* Li2Sb (P4/nmm): PET-OMat-S (machine-learned potential) ΔE_f -0.49 eV atom⁻¹
* GeBi2Te4, free-standing 2D crystal, both in-plane lattice constants changed by +2%: PET-OMat-S (machine-learned potential) frequency of the lowest Γ-point optical mode (negative values denote imaginary frequencies) -40.99 cm^-1
* scandium orthoaluminate (ScAlO3) (R-3c), P = 2.5 GPa: GGA-PBEsol a 5.103 Å, unit cell dimension c 12.36 Å, density ρ 4.288 g/cm^3, mean NN distance 1.903 Å, mean distance between the scandium site and the 3 closest atoms 2.018 Å [measured: ScAlO3 (perovskite, Pnma) at ambient pressure: density = 4.28 g/cm³]
* RbK5I6 (C2/m): GGA-PBEsol (remark: without LO-TO splitting) highest phonon wavenumber at q = 0 (without LO–TO splitting) 124 cm^-1
* LuHg (Pm-3m), on the lattice of LuAu: MACE-MPA-0 (machine-learned potential) G_VRH 34.04 GPa, Young's modulus E in the Hill approximation 92.11 GPa, single-crystal elastic constant C11 123.4 GPa, single-crystal elastic constant C12 94.96 GPa, single-crystal elastic constant C44 60.28 GPa, ν_VRH 0.353
* CdHgS2 (P3m1), +1.5% biaxial strain parallel to (0001): GGA-PBEsol (remark: without LO-TO splitting) highest phonon wavenumber at q = 0 (without LO–TO splitting) 284 cm^-1
* Fe6CdO8 (I4/m): r²SCAN magnetic moment 0.00 μ_B/atom
* SnPtS4, free-standing 2D crystal, both in-plane lattice constants changed by +2.4%: GGA-PBE E_vac − E_VBM 6.13 eV
* cubic caesium lead fluoride, +1.5% biaxial strain parallel to (001): GW (G0W0@PBE) computed band gap E_g 4.74 eV
* SnGeO4 (Cmmm), ε = +2.4% along [010], all other strain components zero: HSE06@PBE computed band gap E_g 2.61 eV
* Hf4PtMg (C2/m): SevenNet-l3i5 (machine-learned potential) G_VRH 23.88 GPa, Young's modulus E in the Hill approximation 66.85 GPa, ν_VRH 0.399, longitudinal sound speed in the polycrystalline material 3.371 km s⁻¹, polycrystalline shear wave velocity 1.379 km s⁻¹, Debye temperature Θ_D from the average sound velocity 169.6 K
* CoSnF6 (Fm-3m): GGA-PBEsol magnetic moment 0.38 μ_B/atom
* Co6PtNi (P-6m2), +2% strain applied along the [11-20] axis: WC magnetic moment 1.37 μ_B/atom
* CdZrO2Se (P4/mmm): MACE-MPA-0 (machine-learned potential) ΔE_f -1.86 eV atom⁻¹
* Sn2GeSiO8 (P2/m): GGA-PBEsol low-frequency dielectric constant 13.6
* MnSe2O6 (P21/c), +1.5% strain applied along the [001] axis: r²SCAN largest single-site spin moment (m_max) 2.820 Bohr magnetons, strain energy 0.392 meV per atom, longitudinal stress in uniaxial tension (+) or compression (−) 0.777 GPa
* SnGeSb4Te8 (C2/m), -1.6% biaxial strain parallel to (100): GGA-PBE longest Te bond length in the first coordination shell 3.355 Å, strain component in the direction normal to (100) 1.701 %
* K2CdSe2O6 (R-3m), -1% biaxial strain parallel to (0001): GGA-PBEsol cell volume per atom 16.0 A^3/atom [measured: unstrained K2CdSe2O6 (R-3m): volume = 16.14 Å³/atom (298 K, diffraction)]
* LaAuAl3 (I4mm), P = 3 GPa: GGA-PBEsol density of electronic states g(E) within roughly 0.2 eV on either side of the Fermi level 0.248 states/eV per atom
* WMoSe4 (P-6m2), +1.5% biaxial strain in the (0001) plane, other dimensions held: r²SCAN (remark: doubtful) effective mass of electrons 0.55 m₀
* In2TeS (Ima2), -1% strain applied along the [100] axis: MACE-MPA-0 (machine-learned potential) (remark: doubtful: it relaxed to a cell whose proportions differ from the given one's by over 8%) cell volume per atom 32.0 A^3/atom
* Mo6Co7 mu phase, +1.6% biaxial strain parallel to (0001): GGA-PBE computed band gap E_g 0.00 eV
* Hf4Zr3Sn (Pmm2): r²SCAN (remark: doubtful: it includes the strain energy of another functional's geometry) ΔE_f -0.08 eV atom⁻¹
* Sr2Y2CP2 (P-6m2), +1.5% strain applied along the [1-100] axis: GGA-PBEsol ⟨ε_⊥⟩ -0.543 %